DFT results

When Ca2SbPO6 [No. 225] (under an applied pressure of 12 GPa) is calculated with HSE06@PBE, the calculated smallest direct gap is 4.176 eV.

When TiSnS4 [No. 164] is calculated with GW (G₀W₀@PBE), the calculated smallest direct gap is 1.609 eV.

When ordered Si0.5Ge0.5 [No. 44] is calculated with RPBE (remark: doubtful: the gap is so narrow that the bands may be crossed or inverted), the calculated smallest direct gap is 0.418 eV.

We ran PBEsol on Zn2InAlO5 [No. 194] (biaxially strained by +1% in the (0001) plane) and found that its calculated smallest direct gap is 1.578 eV.

We ran LDA on cubic barium chloride [No. 225] and found that its calculated smallest direct gap is 5.318 eV.

When calcite-type scandium borate is calculated with HSE06, the calculated smallest direct gap is 6.315 eV.

We ran HSE06@PBE on BAl3As4 [Amm2] (+3% biaxial strain in the (100) plane) and found that its calculated smallest direct gap is 0.853 eV.

We ran mBJ on AgHgPS3 [No. 9] and found that its calculated smallest direct gap is 1.923 eV.

When TiSSe [No. 156] (same cell size and shape as HfSSe) is calculated with PBE, the calculated smallest direct gap is 0.269 eV.

We ran HSE06 on In2Al2AsSb3 [Pmm2] (-1.6% biaxial strain in the (100) plane) and found that its calculated smallest direct gap is 1.074 eV.

In experiments on unstrained SiC (cubic, F-43m), the smallest direct gap is 6.0 eV (300 K). When 4H-silicon carbide (biaxially strained by -2.4% in the (0001) plane) is calculated with PBEsol, the calculated smallest direct gap is 3.122 eV.

When W0.75Mo0.25S2 (alloy, P63/mmc) is measured, the band gap is 2.27 eV (1 layer, 300 K, scanning tunnelling spectroscopy). We ran PBE on ordered W0.75Mo0.25S2 [No. 187] (under an applied pressure of 4 GPa) and found that its calculated smallest direct gap is 1.595 eV.

When rhombohedral lead zirconate [No. 160] is calculated with r2SCAN, the calculated smallest direct gap is 3.503 eV.

When strontium zirconate [No. 99] (same cell size and shape as SrTiO3) is calculated with PBEsol, the calculated smallest direct gap is 3.401 eV.

When TaVO5 [No. 107] (same cell size and shape as TaNbO5) is calculated with PBE (remark: doubtful: the gap is so narrow that the bands may be crossed or inverted), the calculated smallest direct gap is 0.034 eV.

When ordered In0.75Ga0.25N [No. 8] (biaxially strained by +2.4% in the (100) plane) is calculated with PBE+D3(BJ) (remark: doubtful: the gap is so narrow that the bands may be crossed or inverted), the calculated smallest direct gap is 0.056 eV.